Simulation summary

ordered WS0.5Se1.5 in Pmm2 by GFN1-xTB (tight binding) -> calculated band gap E_g 1.4 eV
wurtzite AlSb in P63mc, -3% biaxial strain in the (0001) plane by HSE06@PBE -> calculated band gap E_g 1.4 eV; vs measured: unstrained AlSb (phase not stated): band gap = 1.6 eV (indirect, approximate absorption edge, optical absorption)
GaAlSb2 in P3m1, -0.75% uniaxial strain along [11-20] by PBE+D3 -> calculated band gap E_g 0.4 eV
ordered Sn0.25Ge0.75Te in C2/m, -2.4% uniaxial deformation along [100] by PBE (remark: doubtful: the gap is so narrow that the bands may be crossed or inverted) -> calculated band gap E_g 0.1 eV
BaGa2As2 (barium gallium arsenide) in P21/c by PBE0@PBE -> calculated band gap E_g 2.5 eV
GeS in R3m, +2% uniaxial strain along [0001], other dimensions held by WC -> calculated band gap E_g 0.3 eV; vs measured: unstrained GeS (phase not stated): band gap = 1.65 eV (direct)
indium monotelluride (InTe) in R3m by HSEsol -> calculated band gap E_g 0.8 eV; vs measured: InTe (I4/mcm): band gap = 0.22 eV (polycrystal, optical absorption)
SnGeSiN4 in Pm, +4.5% (100) biaxial strain by PBE -> calculated band gap E_g 1.0 eV
Pb4S2SeTe, sheet by PBE -> calculated band gap E_g 1.3 eV
HfZrTi2Se8 in Pmm2, -2% biaxial strain in the (001) plane by PBEsol -> calculated band gap E_g 0.0 eV
Mo4S2SeTe5 in P3m1 by r2SCAN -> calculated band gap E_g 0.0 eV
α-quartz GeO2 in P3221, at 3 GPa by HSE06@PBE -> calculated band gap E_g 5.4 eV; vs measured: GeO2 (hexagonal, quartz type, P3121) at ambient pressure: band gap = 6.6 eV